1. LiRhIn2 (space group Fm-3m): r2SCAN modulus of rigidity 41.2 GPa, Young's modulus of elasticity 109 GPa, ν 0.32, crystal density 8.35 g/cm3, bulk modulus under hydrostatic loading 104 GPa, universal anisotropy index A^U 2.6
2. CaCdO2 (space group P4/mmm): HSE06 computed E_g 1.8 eV; vs expt.: Cd0.5Ca0.5O (alloy, Fm-3m): optical gap 2.83 eV
3. MnTcCl6 (space group C2): r2SCAN+U+rVV10 electron band mass 3.50 m_0
4. RbMgZnBr5 (space group C2/c): r2SCAN+rVV10 shifted to the HSE06 gap index of refraction at 9° to the a-axis for a wavelength of 589 nm 1.81, refractive index n_b at 589 nm 1.83, n(589 nm) nearly ⊥ ab 1.85
5. Na4ErY3Se8 (space group R-3m): r2SCAN+rVV10 shifted to the HSE06 gap long-wavelength index of refraction 2.35, electronic contribution to the dielectric constant 5.54, refractive index n (λ = 589 nm) 2.51, long-wavelength refractive-index anisotropy 0.122, optical anisotropy Δn (589 nm) 0.165, direct absorption onset at α = 1 μm⁻¹ 3.63 eV
6. Sr2Au7Bi (space group P-4m2): r2SCAN mean Sr Bader volume 19.3 Å³, mean Au Bader volume 24.9 Å³, mean Bi Bader volume 25.6 Å³
7. Zr3Co2Pd (space group P4/mmm): r2SCAN enthalpy of formation -0.4 eV per atom
8. C4H5N3 (space group Cmc21): r2SCAN+rVV10 enthalpy of formation 0.1 eV per atom
9. Y2ZrZn (space group P4/mmm): r2SCAN unscreened Drude plasma energy 2.45 eV, lowest unscreened intraband plasma energy over electric-field directions 2.03 eV, lowest-energy plasmon 13.56 eV, plasmonic figure of merit −ε′/ε″ at 633 nm 0.10, solar absorptance α_s (opaque) 41 %, daylight transmission at 10 nm thickness 28 %
10. rock salt barium oxide: r2SCAN+rVV10 stiffness coefficient c11 141 GPa, stiffness coefficient c12 48.3 GPa, stiffness coefficient c44 33.5 GPa; vs expt.: C11 125.7 GPa (single crystal, 293 K, ultrasonic), C12 50.03 GPa (rock salt, 298 K), C44 34 GPa (single crystal, single-crystal ultrasonics)
11. MnSi(BO3)2 (space group R-3): HSE06 computed smallest direct gap 6.31 eV
12. chromium silicon telluride (CrSiTe3) (space group R-3): r2SCAN+rVV10 normalized first moment of the occupied Te 5p projected density of states about the VBM -2.57 eV
13. scandium aluminate (ScAlO3) (space group R-3): r2SCAN shifted to the HSE06 gap n_⊥c (λ = 589 nm) 1.92, refractive index along the c axis at 589 nm 1.88
14. Bi4Te3Se3 (space group Cm): r2SCAN+rVV10 B/G 1.62, P-wave velocity V_P 2.71 km s⁻¹, speed of sound (transverse waves) 1.58 km s⁻¹, v_m 1.75 km s⁻¹, characteristic Debye temperature Θ 164 K, theoretical minimum κ_L 0.32 W/m·K
15. RbGaPo2 (space group I4/mcm): r2SCAN shifted to the HSE06 gap+SOC long-wavelength index of refraction 3.01, electronic contribution to the dielectric constant 9.05, refractive index n (λ = 589 nm) 3.13, long-wavelength refractive-index anisotropy 0.507, optical anisotropy Δn (589 nm) 0.943, direct absorption onset at α = 1 μm⁻¹ 1.49 eV
16. Hf3Ru2Pt (space group P4/mmm): r2SCAN resistivity–mean free path product along the worst axis 13.5 ×10⁻¹⁶ Ω m²
17. MgIr3B4 (space group Cmcm): r2SCAN resistivity–mean free path product along the worst axis 32.5 ×10⁻¹⁶ Ω m²
18. LaIr2GaSi (space group I4mm): r2SCAN dip position in the reflection spectrum 480 nm, R at the reflectance dip 41 %
19. LaYGaAl (space group Amm2): r2SCAN net magnetic moment μ 0.1 μB per atom
20. YTiPt6 (space group P4/mmm): r2SCAN enthalpy of formation -1.0 eV per atom
21. LaGaBr4 (space group C2/m): r2SCAN+rVV10 shifted to the HSE06 gap direct absorption onset at α = 1 μm⁻¹ 3.54 eV, computed absorption onset relative to the band gap 0.35 eV, direct absorption onset at α = 10 μm⁻¹ 4.23 eV, α at 589 nm (direct transitions only) 0.00 per μm, ideal solar cell efficiency for a 0.5 μm thick absorber with direct absorption only 1.2 %
22. Y6AlTe3Se2 (space group C2/m): r2SCAN+rVV10 DOS at the Fermi level 0.45 per eV per atom
23. MoNi4Pt4 (space group I4/mmm): r2SCAN d ln M/d ln V 4.06, bulk modulus under hydrostatic loading 234 GPa
24. Sr3Pd4Si2 (space group C2/m): r2SCAN average QTAIM charge of Sr 1.38 e, average QTAIM charge of Pd -1.08 e, average QTAIM charge of Si 0.09 e